Computed values

Q: What does PBE give for LaCrO2S (P4/mmm) (remark: not the ground state)?
A: The volume is 15 Å^3/atom.

Q: What does r2SCAN give for Cs2RbAsBr6 (Fm-3m)?
A: The volume is 40 Å^3/atom.

Q: What does r2SCAN give for HfZr3Se8 (P-43m) (remark: doubtful: it includes the strain energy of another functional's geometry)?
A: The formation energy per atom is -1.3 eV atom⁻¹.

Task: estimate the PBE result for ScAlO3 (R32).
Answer: Hill shear modulus 100.3 GPa, polycrystalline Young's modulus (Hill) 257.5 GPa, C11 357.9 GPa, C12 151.1 GPa and C13 116.5 GPa
In the lab, ScAlO3 (perovskite, Pnma) shows a shear modulus of 140 GPa (isotropic aggregate value).

Q: What does PBEsol give for an isolated sheet of HAlO2 (uniaxial strain of +1.2% in the sheet plane, transverse to the shortest primitive vector)?
A: The E_vac − E_VBM is 5.8 eV.

Task: estimate the PBE result for GaNbTaO6 (P4_2nm) (P = 7.5 GPa).
Answer: electronic DOS in a window of about ±0.4 eV centered on the Fermi energy 0.269 states/eV per atom

Task: estimate the r2SCAN result for Ge4SSe2Te (Pm) (under biaxial strain of -2% in the (001) plane).
Answer: electron effective mass 0.24 m_e

Q: What does MS2 give for β-lithium aluminide (Fd-3m)?
A: The volume is 16 Å^3/atom.

Q: What does PBEsol give for orthorhombic magnesium metasilicate perovskite (uniaxial strain ∥ [100]: +1.5%)?
A: The directional harmonic mean hole mass ⟨1/m_h*⟩⁻¹ is 1.404 m_e, the strain energy is 2.402 meV per atom and the uniaxial stress (tension positive) is 6.601 GPa.

Task: estimate the LDA result for InBPSb (Pmm2).
Answer: volume 21 Å^3/atom

Task: estimate the MACE-MPA-0 (machine-learned potential) result for Ga3Al3P5As (P3m1) (remark: without LO-TO splitting).
Answer: ω_max(Γ) 422 cm^-1

Q: What does r²SCAN+rVV10 give for Ga2Al4N3Sb3 (P3m1) (P = 1.5 GPa)?
A: The volume is 17 Å^3/atom.

Task: estimate the r²SCAN+SOC result for CsCl-type CdLa (Pm-3m).
Answer: volume 30 Å^3/atom
In the lab, CdLa (Pm-3m) shows a volume of 29.66 Å³/atom (diffraction).

Q: What does PBEsol give for CuGaCr2Se6 (R3) (uniaxial strain ∥ [0001]: +0.5%)?
A: The volume is 19 Å^3/atom.

Task: estimate the PBEsol result for CdMnSSe (Cm) (-0.5% biaxial strain in the (001) plane).
Answer: net magnetic moment μ 1.2 μB/atom

Task: estimate the PBE result for Li2PbMgP2O8 (P-3) (uniaxial strain ∥ [11-20]: +0.8%).
Answer: lattice constant a 5.059 Å, cell parameter along the c axis 7.049 Å, density 4.603 g/cm³, ⟨d_NN⟩ 1.744 Å, min. Mg–1NN distance 2.114 Å and distance from Mg to its farthest first-shell neighbor 2.132 Å

Task: estimate the r2SCAN result for Sr2ZrTiO6 (I4/m) (ε = +1% along [001], all other strain components zero).
Answer: lowest ω_opt(Γ) (< 0 if imaginary) 28.96 cm^-1, one-third of the trace of the high-frequency dielectric tensor 4.850, zero-frequency electronic refractive index (directional average) 2.202 and birefringence (n_e − n_o) 0.008

Q: What does r2SCAN give for W3Mo5N8 (P-3m1) (uniaxial strain ∥ [1-100]: -2%)?
A: The lattice constant a is 2.811 Å, the cell parameter along the c axis is 23.07 Å, the density is 11.88 g/cm³, the ⟨d_NN⟩ is 2.142 Å, the min. W–1NN distance is 2.110 Å and the distance from W to its farthest first-shell neighbor is 2.242 Å.

Q: What does PET-OMat-S (machine-learned potential) give for Ni2HfMnO6 (R3) (remark: not the ground state)?
A: The Hill shear modulus is 79.37 GPa, the polycrystalline Young's modulus (Hill) is 205.1 GPa, the C11 is 299.8 GPa, the C12 is 139.0 GPa, the C13 is 103.1 GPa and the C33 is 218.1 GPa.

Task: estimate the PBE result for In2PAs (P-4m2).
Answer: Hill shear modulus 27.36 GPa, polycrystalline Young's modulus (Hill) 70.06 GPa, energy difference ΔE with respect to the P3m1 phase -7.05 meV per atom, Poisson's ratio (Hill) 0.280, Vickers hardness H_V from an empirical formula 4.132 GPa and polycrystalline longitudinal elastic wave velocity v_l 4.245 km/s

Task: estimate the PET-OMat-S (machine-learned potential) result for In4PAsSb2 (I-4) (under biaxial strain of -0.75% in the (001) plane).
Answer: volume 32 Å^3/atom

Q: What does LDA give for V2NbMoO8 (Cmmm)?
A: The net magnetic moment μ is 0.3 μB/atom.

Q: What does r2SCAN give for SnGeTe2 (P4/mmm)?
A: The volume is 30 Å^3/atom.

Q: What does PBE give for α-V2O5 (Pmmn)?
A: The electron effective mass is 3.02 m_e.